Computed values

Within LAK, the (010) surface of MgCdZn2Te4 [Cm] (8.8 Å film) is found to have an ionization energy of 5.58 eV.

Within HSE06, a two-dimensional (2D) nanosheet of HfSeTe is found to have an ionization energy of 4.78 eV.

Within PBE+D3(BJ), the (11-20) surface plane of rhombohedral AlBiInSb [R3m] (9.2 Å film) is found to have an ionization energy of 4.29 eV.

Within r2SCAN+rVV10, the (11-20) surface plane of rhombohedral ordered PbSe0.2Te0.8 [R-3m] (9.0 Å film) is found to have an ionization energy of 4.91 eV.

Within HSE06@PBE, a two-dimensional (2D) nanosheet of monoclinic STeW [C2/m] (1 layer) is found to have an ionization energy of 4.96 eV.

A two-dimensional (2D) nanosheet of rhombohedral CdPTe3 [R-3] (1 layer) was studied in PBE, where its ionization energy equals 4.96 eV.

The (111) surface plane of vacancy-ordered double perovskite Cs2I6Sn (7.0 Å film) was studied in PBE, where its ionization energy equals 5.78 eV. Experiment gives Cs2I6Sn (Fm-3m) an ionisation energy of 5.94 eV (powder, 300 K, UPS).

Within PBE+D3, a two-dimensional (2D) nanosheet of monoclinic BiSb3Te6 [Cm] (2 layers) is found to have an ionization energy of 4.66 eV.

The (11-20) surface plane of rhombohedral AlAsGa3P3 [R3m] (5.8 Å film) was studied in PBE, where its ionization energy equals 5.28 eV.

A sheet of SnPtSSe3 [Pm] (1 layer) was studied in PBE (remark: doubtful), where its ionization energy equals 5.34 eV.

Within HSE06, the (11-20) surface plane of trigonal CSSc2 [P3m1] (5.6 Å film) is found to have an ionization energy of 3.76 eV.

The (11-20) surface plane of trigonal MgSSeZn [P3m1] (8.0 Å film) was studied in PBEsol, where its ionization energy equals 6.13 eV.

Within PBE, the (10-10) surface plane of Na3As-type Li3P (3.6 Å film) is found to have an ionization energy of 3.06 eV.

The (11-20) surface plane of rhombohedral BiSeTeTl [R3m] (8.7 Å film) was studied in optB88-vdW, where its ionization energy equals 4.72 eV.

Within PBE, the (110) surface plane of chalcopyrite CuGaSe2 [I-42d] (3.9 Å film) is found to have an ionization energy of 5.50 eV.

The (111) surface plane of cubic Ca2H6Os [Fm-3m] (4.1 Å film) was studied in PBE0@PBE, where its ionization energy equals 5.00 eV.

Within PBEsol, the (10-10) surface plane of rhombohedral GaInS3 [R32] (7.3 Å film) is found to have an ionization energy of 6.35 eV.

Within LDA, the (11-20) surface plane of alpha-GaLiO2 (8.7 Å film) is found to have an ionization energy of 6.23 eV.

The (11-20) surface of AgSbTe2 [R-3m] (8.7 Å film) was studied in PBE, where its ionization energy equals 4.26 eV.

Within r2SCAN, the (010) surface plane of orthorhombic BeS2SeZn2 [Imm2] (5.6 Å film) is found to have an ionization energy of 5.89 eV.

Within PBE+D3(BJ), a sheet of YLuCl6 [C2] (1 layer) is found to have an ionization energy of 8.30 eV.

The (100) surface of LaSH [P4/nmm] (4.1 Å film) was studied in r2SCAN, where its ionization energy equals 5.58 eV.

Within PBE+D3(BJ), the (110) surface plane of zinc blende CdS [F-43m] (10.5 Å film) is found to have an ionization energy of 5.97 eV. In the lab, CdS (phase not stated) shows an ionisation energy of 6.7 eV (single crystal, (110) face, 1x1 surface).

A two-dimensional (2D) nanosheet of Ge3HSi was studied in LDA, where its ionization energy equals 4.42 eV.